- MgScNb3VN6 in P6_322: DFT (PBEsol) maximum local moment m_max 0.91 Bohr magnetons, saturation magnetization 0.10 T, spin polarization ratio at the Fermi energy (absolute value) 92 %, lowest energy among non-FM spin configurations, referenced to FM 16 meV per magnetic atom
- TaMo2O6 in P4_2nm: HSE06 hybrid DFT maximum local moment m_max 1.56 Bohr magnetons, saturation magnetization 0.00 T
- VCo in Pm-3m: r2SCAN+rVV10 maximum local moment m_max 1.55 Bohr magnetons, saturation magnetization 0.96 T, spin polarization ratio at the Fermi energy (absolute value) 63 %, lowest energy among non-FM spin configurations, referenced to FM 78 meV per magnetic atom
- TmScMn2C2 in P-4m2: r2SCAN meta-GGA (remark: 4f moments left out) maximum local moment m_max 2.78 Bohr magnetons, saturation magnetization 0.00 T, spin polarization ratio at the Fermi energy (absolute value) 0.00 %, lowest energy among non-FM spin configurations, referenced to FM -182 meV per magnetic atom
- Cs2BaFe12O20 in Fm-3: r2SCAN+U maximum local moment m_max 3.67 Bohr magnetons, saturation magnetization 0.00 T, lowest energy among non-FM spin configurations, referenced to FM -288.9 meV per magnetic atom
- Cu3ZrO4 in P-1: r2SCAN meta-GGA maximum local moment m_max 0.60 Bohr magnetons, saturation magnetization 0.00 T, spin polarization ratio at the Fermi energy (absolute value) 0.00 %, lowest energy among non-FM spin configurations, referenced to FM -40 meV per magnetic atom
- CoRhBi2 in Pmm2: r2SCAN+rVV10 (remark: the magnetic order is undecided) maximum local moment m_max 1.83 Bohr magnetons, saturation magnetization 0.25 T, spin polarization ratio at the Fermi energy (absolute value) 27 %, lowest energy among non-FM spin configurations, referenced to FM 2.1 meV per magnetic atom
- La6VN in P2/c: r2SCAN meta-GGA maximum local moment m_max 3.04 Bohr magnetons, saturation magnetization 0.00 T, spin polarization ratio at the Fermi energy (absolute value) 0.00 %, lowest energy among non-FM spin configurations, referenced to FM -109 meV per magnetic atom
- TiC6 in R-3m: r2SCAN meta-GGA maximum local moment m_max 1.09 Bohr magnetons, saturation magnetization 0.00 T, spin polarization ratio at the Fermi energy (absolute value) 0.00 %, lowest energy among non-FM spin configurations, referenced to FM -97 meV per magnetic atom
- MnCr2VTe6 in I4_1/amd: r2SCAN meta-GGA maximum local moment m_max 4.16 Bohr magnetons, saturation magnetization 0.50 T, spin polarization ratio at the Fermi energy (absolute value) 99 %, lowest energy among non-FM spin configurations, referenced to FM 48 meV per magnetic atom
- IrAsO5 in C2/m: r2SCAN+rVV10 (remark: the magnetic order is undecided) maximum local moment m_max 0.74 Bohr magnetons, saturation magnetization 0.25 T, spin polarization ratio at the Fermi energy (absolute value) 25 %
- Zn2MnSnO6 in C2: r2SCAN+U+rVV10 (remark: the magnetic order is undecided) maximum local moment m_max 2.59 Bohr magnetons, saturation magnetization 0.31 T, lowest energy among non-FM spin configurations, referenced to FM 0.0 meV per magnetic atom
- V3Fe3Sn4 in P3m1: r2SCAN meta-GGA maximum local moment m_max 2.79 Bohr magnetons, saturation magnetization 0.52 T, spin polarization ratio at the Fermi energy (absolute value) 8 %, lowest energy among non-FM spin configurations, referenced to FM -34 meV per magnetic atom
- CuRuO3 in R3c: r2SCAN meta-GGA maximum local moment m_max 1.14 Bohr magnetons, saturation magnetization 0.68 T, spin polarization ratio at the Fermi energy (absolute value) 100 %, lowest energy among non-FM spin configurations, referenced to FM 13 meV per magnetic atom
- dichromium phosphide in Pnma: r2SCAN meta-GGA maximum local moment m_max 2.87 Bohr magnetons, saturation magnetization 0.00 T, spin polarization ratio at the Fermi energy (absolute value) 0.00 %
- ZnNi2GeO5 in C2/c: r2SCAN+U maximum local moment m_max 1.67 Bohr magnetons, saturation magnetization 0.00 T, lowest energy among non-FM spin configurations, referenced to FM -35 meV per magnetic atom
- NiAsO4 in P21/c: r2SCAN+U maximum local moment m_max 1.07 Bohr magnetons, saturation magnetization 0.21 T, lowest energy among non-FM spin configurations, referenced to FM 3 meV per magnetic atom
- GdAlO2 in P-3: r2SCAN meta-GGA (remark: the magnetic order is undecided) maximum local moment m_max 7.27 Bohr magnetons, saturation magnetization 0.60 T, spin polarization ratio at the Fermi energy (absolute value) 32 %, lowest energy among non-FM spin configurations, referenced to FM -2 meV per magnetic atom
- SrFe2O5 in Pm: r2SCAN+U (remark: the magnetic order is undecided) maximum local moment m_max 3.42 Bohr magnetons, saturation magnetization 0.06 T, spin polarization ratio at the Fermi energy (absolute value) 66 %, lowest energy among non-FM spin configurations, referenced to FM -85 meV per magnetic atom
- Ti2SeS2 in P2_1: r2SCAN+rVV10 (remark: the magnetic order is undecided) maximum local moment m_max 0.32 Bohr magnetons, saturation magnetization 0.00 T, spin polarization ratio at the Fermi energy (absolute value) 0.00 %, lowest energy among non-FM spin configurations, referenced to FM -2 meV per magnetic atom
- BaFe2O4 in P6322: HSE06 hybrid DFT maximum local moment m_max 3.67 Bohr magnetons, saturation magnetization 0.00 T, lowest energy among non-FM spin configurations, referenced to FM -344 meV per magnetic atom [measured: BaFe2O4 (gamma, stuffed tridymite, orthorhombic Cmc2_1, Cmc21): ordered moment 3.74 μB (for Fe, 300 K, neutron powder diffraction)]
- NdFeTe3 in P4/nmm: r2SCAN+rVV10 (remark: 4f moments left out) maximum local moment m_max 3.19 Bohr magnetons, saturation magnetization 0.00 T, spin polarization ratio at the Fermi energy (absolute value) 0.00 %, lowest energy among non-FM spin configurations, referenced to FM -296 meV per magnetic atom
- Ni2ZrO4 in Pc: r2SCAN+U (remark: the magnetic order is undecided) maximum local moment m_max 1.66 Bohr magnetons, saturation magnetization 0.13 T, lowest energy among non-FM spin configurations, referenced to FM -93 meV per magnetic atom
- Cu2RuO5 in P2_1: r2SCAN meta-GGA maximum local moment m_max 0.85 Bohr magnetons, saturation magnetization 0.05 T, spin polarization ratio at the Fermi energy (absolute value) 25 %